Compound; Space group; System; Theory; Remark; Result; observed
KGdSeTe; R3m; -; MACE-MPA-0+D3(BJ) (machine-learned potential); -; heat of formation -1.62 eV/atom; -
trirutile-type nickel tantalate; -; -; PBE+U; -; highest spin moment of any atom 1.800 μ_B; ordered moment 1.6 μB (for Ni, 1.5 K, neutron powder diffraction)
HfTiCl8; P2; -; PBE+D3(BJ); -; mean atomic volume 26.2 A^3/atom; -
SnSi5Ge6; P-4m2; -; DFT (r2SCAN); -; heat of formation 0.05 eV/atom; -
chalcopyrite zinc tin phosphide; -; -; DFT (r2SCAN); -; computed band gap 1.29 eV; band gap 1.45 eV (298 K)
NiAg; R-3m; -; MACE-MPA-0 (machine-learned potential); -; elastic stiffness constant C44 41.12 GPa; -
orthorhombic La2TiO5; -; (001)-plane biaxial strain: -1%; DFT (r2SCAN); -; computed band gap 3.88 eV; -
Zr4Se7S; -; 2D sheet, in the Mo4Se7S lattice; DFT (PBE); -; workfunction 5.30 eV; -
SiNb2N3; P-3m1; (0001)-plane biaxial strain: -1.2%; LAK; -; mean density of states in a window of roughly ±0.4 eV centred on EF 0.297 states/eV per atom; -
Cs4RuPtF12; P-3m1; -; DFT (PBE); -; heat of formation -2.27 eV/atom; -
W2Se3Te; Imm2; (010)-plane biaxial strain: -1.2%; PBE+D3(BJ); -; mean atomic volume 20.7 A^3/atom; -
rock-salt zirconium nitride; Fm-3m; -; DFT (PBE); -; "cell parameter a 4.584 Å; crystallographic density Dx 7.257 g/cm^3; average nearest-neighbour interatomic distance 2.292 Å"; a = 4.56 Å (NaCl type), density 7.3 g/cm³ (B1, X-ray)
WTiO4; Cmmm; pressurized to 8 GPa; optB88-vdW; -; computed band gap 0.00 eV; -
Mg4ZnO5; I4/mmm; -; DFT (PBE); -; electron effective mass m* 0.34 m0; -
K2OsCl5Br; I4mm; -1.5% biaxial strain in the (001) plane; DFT (PBE); -; "cell parameter a 6.996 Å; c-axis length 10.32 Å; crystallographic density Dx 3.456 g/cm^3; average nearest-neighbour interatomic distance 2.621 Å; distance from chlorine to the closest atom in its first coordination shell 2.345 Å; maximum distance from Cl to its first-shell neighbors 2.366 Å"; -
NbVO5; Cc; -; DFT (PBE); -; heat of formation -2.46 eV/atom; -
YZnIn; Imma; -; PET-OMat-S (machine-learned potential); -; "VRH shear modulus G 31.64 GPa; VRH Young's modulus 80.79 GPa"; -
TaMo; Pm-3m; -; DFT (PBEsol); -; "mean density of states in a window of roughly ±0.2 eV centred on EF 0.603 states/eV per atom; mean Fermi speed 7.910 10⁵ m/s"; -
Pt2PdNiGe4; Pm; -4.5% uniaxial strain along [001], other dimensions held; PET-OMat-S (machine-learned potential); -; "elastic strain energy 18.95 meV atom⁻¹; uniaxial stress σ (positive in tension) -8.796 GPa"; -
Al2PAs; P-4m2; -1% uniaxial strain along [110]; MACE-MPA-0 (machine-learned potential); -; "elastic strain energy 0.464 meV atom⁻¹; uniaxial stress σ (positive in tension) -0.666 GPa"; -
Pb3Se2Te; C2/c; -; GFN1-xTB (tight binding); -; energy difference ΔE with respect to the C2/m ordered configuration 1.278 meV atom⁻¹; -
SnSc2Se4; I-4m2; -; TPSS; doubtful: the gap is so narrow that the bands may be crossed or inverted; computed band gap 0.10 eV; -
W2Mo2S7Se; Pm; -; GFN1-xTB (tight binding); -; B0 57 GPa; -
Fe6Pd7In13; R-3; -; DFT (PBE); -; highest spin moment of any atom 2.440 μ_B; -
InGaAl2Se6; R3; -; DFT (PBEsol); -; "cell parameter a 6.541 Å; c-axis length 17.61 Å; crystallographic density Dx 5.439 g/cm^3; average nearest-neighbour interatomic distance 2.544 Å; distance from selenium to the closest atom in its first coordination shell 2.527 Å; maximum distance from Se to its first-shell neighbors 2.820 Å"; -
CuAl; Pm-3m; -; DFT (PBEsol); -; "mean density of states in a window of roughly ±0.2 eV centred on EF 0.323 states/eV per atom; mean Fermi speed 8.848 10⁵ m/s; elastic stiffness constant C11 120.9 GPa; elastic stiffness constant C12 130.3 GPa; elastic stiffness constant C44 52.48 GPa"; -
θ-CuGa2; P4/mmm; -; vdW-DF-cx; -; lowest optical-branch frequency at the BZ center (negative for an imaginary mode) 67.76 cm⁻¹; -
triiron aluminide; Pm-3m; pressurized to 12 GPa; DFT (PBE); -; net magnetization 1.67 μB/atom; Fe3Al (Fm-3m) at ambient pressure: saturation moment per atom 1.3 μB
GaAl2B3N6; Cm; +1.5% strain along the [010] axis, no transverse cell relaxation; vdW-DF-C09; doubtful; hole effective mass (harmonic mean over directions) 0.792 m0; -
Sr2Hg4CdTl; R-3m; -; PET-OMAD-S (machine-learned potential); -; elastic stiffness constant C44 7.18 GPa; -
CoPd; R-3m; uniaxially strained by -1% along [0001]; DFT (PBEsol); -; net magnetization 1.07 μB/atom; unstrained CoPd (Fm-3m): saturation moment per atom 1.16 μB (extrapolated to 0 K and infinite field, magnetic induction)
SnGeSi6; Cm; -; PBE0@PBE; -; computed band gap 1.48 eV; -